Q: What does DFT (PBEsol) give for NbPt3 (Pm-3m) (on the lattice of NbRh3) (remark: without LO-TO splitting)?
A: The highest phonon wavenumber at q = 0 (without LO–TO splitting) is 218 cm^-1.

Task: estimate the DFT (PBEsol) result for TiHfTaGe6 (P2) (remark: without LO-TO splitting).
Answer: highest phonon wavenumber at q = 0 (without LO–TO splitting) 278 cm^-1

Task: estimate the r2SCAN meta-GGA result for ZrIrZnIn (F-43m) (+1% uniaxial strain along [110]) (remark: without LO-TO splitting).
Answer: highest phonon wavenumber at q = 0 (without LO–TO splitting) 197 cm^-1

Q: What does PET-OMAD-S (machine-learned potential) give for Ti4ZnInO2 (P-6m2) (-1.2% biaxial strain in the (10-10) plane) (remark: without LO-TO splitting)?
A: The highest phonon wavenumber at q = 0 (without LO–TO splitting) is 539 cm^-1.

Q: What does r2SCAN meta-GGA give for Hf3ZrN (Pm-3m) (remark: without LO-TO splitting)?
A: The highest phonon wavenumber at q = 0 (without LO–TO splitting) is 468 cm^-1.

As measured, S (orthorhombic (rhombic), Fddd) at ambient pressure has a highest zone-centre phonon of 477 cm⁻¹ (100 K, Raman-active Ag internal mode, Raman scattering).
Task: estimate the rVV10 result for S (Cmcm) (at 8 GPa) (remark: without LO-TO splitting).
Answer: highest phonon wavenumber at q = 0 (without LO–TO splitting) 722 cm^-1

Task: estimate the DFT (PBEsol) result for In3GaP2As2 (P3m1) (remark: without LO-TO splitting).
Answer: highest phonon wavenumber at q = 0 (without LO–TO splitting) 328 cm^-1

Q: What does r2SCAN meta-GGA give for CaGe (Cmcm) (remark: without LO-TO splitting)?
A: The highest phonon wavenumber at q = 0 (without LO–TO splitting) is 225 cm^-1.

Q: What does DFT (PBEsol) give for Al3PAs2 (Imm2) (+3% biaxial strain in the (001) plane) (remark: without LO-TO splitting)?
A: The highest phonon wavenumber at q = 0 (without LO–TO splitting) is 402 cm^-1.

Task: estimate the DFT (PBEsol) result for AuAlS2 (R-3m) (remark: without LO-TO splitting).
Answer: highest phonon wavenumber at q = 0 (without LO–TO splitting) 473 cm^-1

Q: What does PET-OMAD-S (machine-learned potential) give for In3Ga (Pm-3m) (remark: without LO-TO splitting)?
A: The highest phonon wavenumber at q = 0 (without LO–TO splitting) is 116 cm^-1.

Task: estimate the SevenNet-l3i5 (machine-learned potential) result for Sc3In2GaN6 (Amm2) (remark: without LO-TO splitting).
Answer: highest phonon wavenumber at q = 0 (without LO–TO splitting) 565 cm^-1

Task: estimate the DFT (PBEsol) result for LaNbSe4 (I4_1/a) (remark: without LO-TO splitting).
Answer: highest phonon wavenumber at q = 0 (without LO–TO splitting) 300 cm^-1

Task: estimate the DFT (PBEsol) result for Y2RuSi (Amm2) (remark: without LO-TO splitting).
Answer: highest phonon wavenumber at q = 0 (without LO–TO splitting) 344 cm^-1

Q: What does CHGNet 0.3.0 (machine-learned potential) give for VFe (P2_1/m) (remark: not the ground state; doubtful: the cells may differ in a second way, such as a distortion that only some of them made, so their differences needn't come from the stated change; without LO-TO splitting)?
A: The highest phonon wavenumber at q = 0 (without LO–TO splitting) is 239 cm^-1.

Q: What does r2SCAN meta-GGA give for CrB-type ScSi (Cmcm) (remark: without LO-TO splitting)?
A: The highest phonon wavenumber at q = 0 (without LO–TO splitting) is 393 cm^-1.

Q: What does DFT (PBEsol) give for CsAgLi2Sn2S4 (Cm) (remark: without LO-TO splitting)?
A: The highest phonon wavenumber at q = 0 (without LO–TO splitting) is 485 cm^-1.

Q: What does PET-MAD-S 1.6 (machine-learned potential) give for Ga5AsSb4 (I-4m2) (remark: without LO-TO splitting)?
A: The highest phonon wavenumber at q = 0 (without LO–TO splitting) is 248 cm^-1.

Task: estimate the PET-OMat-S (machine-learned potential) result for Ru2Al3 (P-3m1) (remark: without LO-TO splitting).
Answer: highest phonon wavenumber at q = 0 (without LO–TO splitting) 358 cm^-1

Q: What does r2SCAN meta-GGA give for Nb2Ni3 (Immm) (remark: without LO-TO splitting)?
A: The highest phonon wavenumber at q = 0 (without LO–TO splitting) is 245 cm^-1.

Task: estimate the PET-OMat-S (machine-learned potential) result for Ga4NPSbAs (I-4) (remark: without LO-TO splitting).
Answer: highest phonon wavenumber at q = 0 (without LO–TO splitting) 499 cm^-1

Task: estimate the r2SCAN meta-GGA result for TiNbRu3Ga (Amm2) (-3% uniaxial strain along [001]) (remark: without LO-TO splitting).
Answer: highest phonon wavenumber at q = 0 (without LO–TO splitting) 293 cm^-1

Experimentally, BaS (Fm-3m) has a highest zone-centre phonon of 150 cm⁻¹ (infrared reflection TO mode).
Q: What does r2SCAN meta-GGA give for BaS (P63/mmc) (remark: without LO-TO splitting)?
A: The highest phonon wavenumber at q = 0 (without LO–TO splitting) is 254 cm^-1.

Task: estimate the HSE12 result for La3AuGa2 (P4/mmm) (remark: without LO-TO splitting).
Answer: highest phonon wavenumber at q = 0 (without LO–TO splitting) 134 cm^-1